DFT results

DFT (r2SCAN) predicts that Hg3SSe2 (#156) (under 4 GPa) has a calculated band gap E_g of 0.00 eV.
HISS predicts that Hf2ZrSSe5 (P3m1) has a calculated band gap E_g of 1.30 eV.
r²SCANh predicts that B2Cl3I3 (Pm) (at 1.5 GPa) has a calculated band gap E_g of 3.78 eV.
GW (G₀W₀@LDA) gives In2S3 (#167) (sheared by +4.5% between the [0001] and [1-100] axes) a calculated band gap E_g of 1.17 eV. When unstrained In2S3 (beta, tetragonal, I41/amd) is measured, the band gap is 2.0 eV (single crystal, optical absorption).